Computed values

| crystal | symmetry | case | lab value | functional | volume [Å³/atom] |
|---|---|---|---|---|---|
| 4H-Ag | #194 | - | volume = 18.04 Å³/atom (diffraction) | EAM (force field) | 17.2 |
| LaCo<sub>2</sub>B<sub>2</sub> | #139 | uniaxial [001] strain of +2% | - | GGA-PBEsol | 13.0 |
| LaYO3 | P-6m2 | - | - | PET-OMAD-S (machine-learned potential) | 20.7 |
| GaBAs2 | P-4m2 | - | - | DFT-LDA | 17.5 |
| KO3Cl phase II | R3m | - | KO3Cl (P21/m): volume = 17.05 Å³/atom (diffraction) | GGA-PBEsol | 16.2 |
| TiNbCN | #156 | - | - | r²SCAN | 10.7 |
| AlH3 | R-3c | +2% biaxial strain in the (10-10) plane | unstrained AlH3 (Pnnm): volume = 9.52 Å³/atom (293 K, diffraction) | r²SCAN | 8.6 |
| infinite-layer CaCuO<sub>2</sub> | - | +2% equibiaxial strain in (100) | - | r²SCAN | 12.0 |
| zinc-blende AlP | #216 | uniaxial [001] strain of +2.4% | - | GGA-PBEsol | 20.6 |
| HfSiC<sub>2</sub> | #156 | +0.8% equibiaxial strain in (0001) | - | optB88-vdW | 13.3 |
| Ba<sub>3</sub>SrS<sub>4</sub> | #221 | - | - | GGA-PBEsol | 30.7 |
| rock-salt NbC | #225 | +0.8% equibiaxial strain in (111) | unstrained NbC (Fm-3m): volume = 11.16 Å³/atom (diffraction) | AM05 | 11.2 |
| B1 BaSe | - | uniaxial [111] strain of -1% | unstrained BaSe (Fm-3m): volume = 35.94 Å³/atom (diffraction) | rev-vdW-DF2 | 36.9 |
| B1 HfN | - | uniaxial [110] strain of +0.8% | unstrained HfN (Fm-3m): volume = 11.53 Å³/atom (diffraction) | PET-OMat-S (machine-learned potential) | 11.7 |
| HfSnO4 | I41md | - | - | GGA-PBEsol | 12.3 |
| B20 PtAl | #198 | - | - | EAM (force field) | 15.3 |